Calculated properties

monoclinic InGaAl2Sb3As (Cm, #8) by DFT (PBEsol) -> volume 28.6 Å³/atom
Ti3Pt3Sn2Si (P3m1) by DFT (PBEsol) -> elastic constant C13 109.0 GPa, elastic constant C33 259.5 GPa, elastic constant C44 59.49 GPa, Poisson's ratio (Hill average) 0.322, longitudinal speed of sound in a polycrystal 4.961 km/s, transverse speed of sound in a polycrystal 2.541 km/s
rhombohedral Hf2Mn3Fe (R-3m, #166), uniaxial [0001] strain of +2%, laterally clamped by DFT (PBEsol) -> mean distance to the nearest neighbour 2.565 Å, shortest distance from Mn to its first shell of neighbours 2.412 Å, longest distance from Mn to its first shell of neighbours 2.484 Å
orthorhombic ZrMo2O8, under biaxial strain of -1.6% in the (001) plane by DFT (r2SCAN) -> volume 17.8 Å³/atom; vs measured: unstrained ZrMo2O8 (Pmn21): volume = 17.87 Å³/atom (diffraction)
orthorhombic TiO2 (Pna21, #33), +1% [010] uniaxial strain by DFT (PBEsol) -> theoretical band gap 3.32 eV; vs measured: unstrained TiO2 (phase not stated): band gap = 3.2 eV
La3Y (Pm-3m) by PET-OMAD-S (machine-learned potential) -> transverse speed of sound in a polycrystal 0.951 km/s, elastic Debye temperature 99.72 K; vs measured: La0.75Y0.25 (alloy, dhcp, P63/mmc): Debye temperature = 170 K
orthorhombic tridymite (SiO2) (C2221, #20), under biaxial strain of +0.5% in the (001) plane by r2SCAN+rVV10 -> volume 14.4 Å³/atom; vs measured: unstrained SiO2 (C2221): volume = 15.08 Å³/atom (diffraction)
cubic Co3NiMn4 (Im-3m, #229) by DFT (r2SCAN) -> density 8.069 g/cm³, mean distance to the nearest neighbour 2.478 Å, lattice constant a 5.722 Å, mean distance from Ni to its 8 nearest neighbours 2.478 Å, mean distance from Co to its 8 nearest neighbours 2.478 Å
tetragonal CaLu2SbN (P4/mmm, #123) by DFT (r2SCAN) -> formation energy -1.11 eV/atom
orthorhombic Si2Ge3C (Imm2, #44), +1% biaxial strain parallel to (001), zero out-of-plane strain by MS-B86bl -> density of states within about 0.2 eV of the Fermi level 0.024 states/eV per atom, energy relative to the unstrained cell 2.674 meV/atom, mean in-plane stress, positive in tension 2.336 GPa
cubic Ag3SO4F (P-43m, #215) by rSCAN -> volume 13.7 Å³/atom
hexagonal Hf2GaN (P63/mmc, #194), +1% [1-100] uniaxial strain by LAK -> density of states within about 0.2 eV of the Fermi level 0.288 states/eV per atom
Ag2TlInI4 (P2/m) by r2SCAN+rVV10 -> volume 33.8 Å³/atom
LiTe2S (Cm) by r2SCAN+SOC -> density of states within about 0.2 eV of the Fermi level 0.342 states/eV per atom, mean Fermi velocity 3.723 10⁵ m/s
CsCl-type RhAl, under biaxial strain of -2% in the (110) plane by r2SCAN+rVV10 -> volume 12.8 Å³/atom
Ga3SeS (P2/m) by WC -> density of states within about 0.2 eV of the Fermi level 0.268 states/eV per atom
monoclinic PbSi3C3Sn (Pm, #6), under biaxial strain of +2% in the (001) plane by r2SCAN+rVV10 -> density of states within about 0.2 eV of the Fermi level 0.286 states/eV per atom, energy relative to the unstrained cell 8.775 meV/atom, mean in-plane stress, positive in tension 4.403 GPa
monoclinic ScIn2S4Br (C2/m, #12), lattice fixed to that of ScBi2S4Br by hybrid DFT (HSE06) -> theoretical band gap 1.15 eV
CsCl-type CoGa, +1% [001] uniaxial strain by PET-OMAD-S (machine-learned potential) -> energy relative to the unstrained cell 0.221 meV/atom, uniaxial stress, positive in tension 0.499 GPa
orthorhombic RbYLuF7 (Amm2, #38), lattice fixed to that of CsYLuF7 by DFT (r2SCAN) -> lowest optical phonon at the zone centre (negative if imaginary) 48.10 cm⁻¹, mean electronic relative permittivity 2.110, long-wavelength refractive index (mean over directions) 1.452
orthorhombic ZrMoSe4 (Pmmn, #59) by r2SCAN+rVV10 -> theoretical band gap 0.00 eV
cubic ZrPtGe (F-43m, #216) by DFT (PBEsol) -> volume 19.2 Å³/atom; vs measured: ZrPtGe (Pnma): volume = 16.91 Å³/atom (295 K, diffraction)
monoclinic Ge4SeS3 (Pm, #6) by GW (G₀W₀@PBE) -> theoretical band gap 1.56 eV
MnFe3Co2Ni2 (C222) by TASK -> theoretical band gap 0.00 eV
hexagonal HfWS2Te2 (P-6m2, #187) by DFT-LDA -> volume 22.0 Å³/atom
Cu3Cd (Pm-3m) by hybrid DFT (HSE06) -> density of states within about 0.2 eV of the Fermi level 0.259 states/eV per atom
orthorhombic IrB2 (Pmmn, #59) by PET-OMAD-S (machine-learned potential) -> shear modulus (Hill average) 104.2 GPa, Young's modulus (Hill average) 279.5 GPa, Poisson's ratio (Hill average) 0.340, longitudinal speed of sound in a polycrystal 5.832 km/s, transverse speed of sound in a polycrystal 2.869 km/s, elastic Debye temperature 455.3 K
tetragonal NaAgCdSiO4 (I-4, #82) by SevenNet-l3i5 (machine-learned potential) -> lowest optical phonon at the zone centre (negative if imaginary) 52.46 cm⁻¹
Si2S3O (C2) by DFT (PBEsol) -> volume 20.1 Å³/atom
BeSnGe2P4 (I-4) by DFT (PBEsol) -> density of states within about 0.2 eV of the Fermi level 0.508 states/eV per atom
tetragonal Au4ZrS4 (I-42m, #121) by HSE12s -> theoretical smallest direct gap 0.984 eV, hole mass (harmonic mean over directions) 1.190 m_e
monoclinic Ba2H2Br3Cl (Pm, #6) by N12 -> hole mass (harmonic mean over directions) 1.169 m_e, highest zone-centre vibration of the computed cell 4407 cm⁻¹, energy of mixing from BaHBr2 and BaHCl2 in the P2/m structure 6.980 meV/atom